Crystal	Space group	System	Method	Remark	Result	experimental value
ordered InP0.25As0.75	#160	-	LDA	doubtful: it includes the strain energy of another functional's geometry	ΔEf -0.20 eV per atom	-
L11 PtCo	#166	-	PET-OMat-S (machine-learned potential)	-	average volume per atom 13.6 A^3/atom	PtCo (P4/mmm): volume 13.34 Å³/atom (diffraction)
ordered Si0.75Ge0.25O2	#12	-	PBE	-	calculated lowest direct band-gap energy E_dir 3.548 eV	-
GaAl2N3	#156	-	LDA	-	conduction-band effective mass 0.29 m₀	-
orthorhombic BiNiO3	Pnma	+2% biaxial strain in the (001) plane	PBE	-	density of electronic states g(E) within roughly 0.4 eV on either side of the Fermi level 0.474 states/eV per atom	-
CrTaSe4	-	sheet, -0.8% uniaxial strain along a shortest lattice vector	optB88-vdW	-	density of electronic states g(E) within roughly 0.2 eV on either side of the Fermi level 0.341 states/eV per atom; spin polarisation near the Fermi level 4.95 %; maximum spin magnetic moment on a single atom 2.505 μ_B	-
HfSiO4	#186	-	PBEsol	doubtful	harmonic average of the effective mass of holes over crystal directions 2.164 m₀	-
V6O7F5	Amm2	Amm2 order with 62% unlike pairs	r²SCAN	-	density of electronic states g(E) within roughly 0.4 eV on either side of the Fermi level 0.364 states/eV per atom; spin polarisation near the Fermi level 100 %; maximum spin magnetic moment on a single atom 1.620 μ_B	-